Simulation summary

[GW (G0W0 from PBE)] alpha-germanium telluride, +1.5% biaxial strain in the (0001) plane: theoretical minimum vertical band gap = 0.623 eV
[HSE06@PBE] rhombohedral Pb₂ZrSnO₆ [R3m, #160]: theoretical minimum vertical band gap = 4.085 eV
[HSE06@PBE] trigonal Zn₂PI [P3m1, #156]: theoretical minimum vertical band gap = 1.774 eV
[HSE06@PBE] tetragonal HfWO₅ [I4mm, #107], at 12 GPa: theoretical minimum vertical band gap = 3.604 eV
[HSE06@PBE] monoclinic silica [C2, #5]: theoretical minimum vertical band gap = 7.618 eV [lab value: SiO2 (P42/mnm): optical gap 8.75 eV (single crystal, 290 K, optical absorption threshold)]
[HSE06@PBE] orthorhombic Al₂InN₃ [Cmc2₁, #36], +3% biaxial strain in the (001) plane: theoretical minimum vertical band gap = 2.884 eV
[HSE06@PBE] trigonal Ge₂Ga₂O₅ [P3̄m1, #164]: theoretical minimum vertical band gap = 1.717 eV
[PBE0] CaH2O2 [P-3m1], +1.5% biaxial strain in the (0001) plane: theoretical minimum vertical band gap = 6.624 eV
[HSE06@PBE] Cs4BiNbCl12 [R-3m]: theoretical minimum vertical band gap = 1.929 eV
[WC] Ga2AlN3 [P3m1], +0.8% biaxial strain in the (10-10) plane: theoretical minimum vertical band gap = 2.300 eV [lab value: Ga2AlN3 (alloy, P63mc): band gap 4.09 eV (film, photoluminescence peak)]
[DFT (PBEsol)] orthorhombic BaCaHfZrO₆ [Pmmm, #47]: theoretical minimum vertical band gap = 3.416 eV
[HSE03] orthorhombic AlScO₃ [Pnma, #62]: theoretical minimum vertical band gap = 4.635 eV
[HSE06@PBE] hexagonal NaNbSe₂ [P6₃/mmc, #194]: theoretical minimum vertical band gap = 1.596 eV
[GW (G0W0 from LDA)] zinc-blende SiGe [F4̄3m, #216], +1% biaxial strain in the (001) plane: theoretical minimum vertical band gap = 2.025 eV
[HSEsol] cubic perovskite potassium magnesium hydride: theoretical minimum vertical band gap = 5.841 eV
[DFT (PBEsol)] monoclinic Bi₄NO₄Br [C2/m, #12], -4.5% uniaxial strain along [010]: theoretical minimum vertical band gap = 0.688 eV